Simulation summary

Formula, Space group, System, Functional, Result, measured
tetragonal Sc2Mg2Ti intermetallic, "I4/mmm, #139", -, r2SCAN, compression modulus 53 GPa, -
Ca7Zn24GeO32, P1, -, MS2, volumetric mass density 4.88 g/cm^3; density of states at the Fermi level 0.03 per eV per atom, -
orthorhombic YMgCo2Ni2 intermetallic, "Imm2, #44", (110)-oriented surface, r2SCAN, surface energy γ 1.79 J m⁻², -
half-Heusler NbIrGe, "F-43m, #216", -, r2SCAN, E_form -0.73 eV atom⁻¹, -
orthorhombic SrPd2In intermetallic, "Pnma, #62", -, r2SCAN+rVV10, net magnetic moment μ 0.00 μB per atom, -
rhombohedral Tm4Pt3 intermetallic, "R-3, #148", -, r2SCAN, V/N 22.1 Å³/atom, -
tetragonal RhSn4 intermetallic, "I4_1/acd, #142", -, r2SCAN, V/N 23.3 Å³/atom, -
triclinic Ta8Nb3W2 intermetallic, "P-1, #2", (103)-oriented surface, r2SCAN, work function Φ 4.77 eV, -
orthorhombic cadmium zinc selenide (Cd2ZnSe3), "Imm2, #44", -, HSE06+D3, E_form -0.73 eV atom⁻¹, -
Nb3GaSi, Pmc21, -, r2SCAN, V/N 16.3 Å³/atom, -
cubic bismuth magnesium oxide (BiMg2O4), "Fd-3m, #227", -, r2SCAN, lowest E_f (antisite pair) 1.54 eV, -
alpha-NaVO3, C2/c, -, r2SCAN, V/N 13.8 Å³/atom, NaVO3 (Cc): volume = 13.74 Å³/atom (diffraction)
Rb2In2B2P4O16(OH)2, P-1, -, r2SCAN, energy of the self-trapped hole level above the valence band maximum 2.48 eV; self-trapping energy E_ST of a hole 1.019 eV, -
monoclinic Y6As5Se, "C2/m, #12", -, r2SCAN, elastic shear modulus 58 GPa; elastic modulus (E) 141 GPa, -
orthorhombic Cu2SiTe3, "Imm2, #44", -, HSE06, computed bandgap energy 0.00 eV, -
rhombohedral Ba2Ca2Al15 intermetallic, "R-3m, #166", (0001)-oriented surface, r2SCAN, surface energy γ 0.54 J m⁻², -
orthorhombic Mn5Fe intermetallic, "Cmmm, #65", -, r2SCAN, V/N 13.5 Å³/atom, -
PrCu4Ga8, I4/mmm, -, r2SCAN, elastic shear modulus 38 GPa; elastic modulus (E) 101 GPa, -
tetragonal YGa6 intermetallic, "P4/nbm, #125", (201)-oriented surface, RPBE, E_ad of O using RPBE -0.68 eV; RPBE adsorption energy of CO -0.66 eV; RPBE adsorption energy of O relative to that of CO -0.02 eV, -
La3PtI3, I4132, (310) surface, r2SCAN+rVV10, surface energy γ 0.58 J m⁻², -
tetragonal TiV3 intermetallic, "P4/nmm, #129", (110)-oriented surface, the study of adsorption in HSE06 (starting from r2SCAN's structures), adsorption energy E_ads of H at the HSE06 level -0.99 eV, -
orthorhombic potassium cadmium telluride (K2CdTe2), "Ibam, #72", -, r2SCAN+rVV10, compression modulus 19 GPa, -
cubic ordered Cu3Ta0.5Nb0.5Se4, "F-43m, #216", -, r2SCAN, net magnetic moment μ 0.00 μB per atom, -
Pb2AuI7, P-1, (011) surface, r2SCAN+rVV10, surface energy γ 0.18 J m⁻², -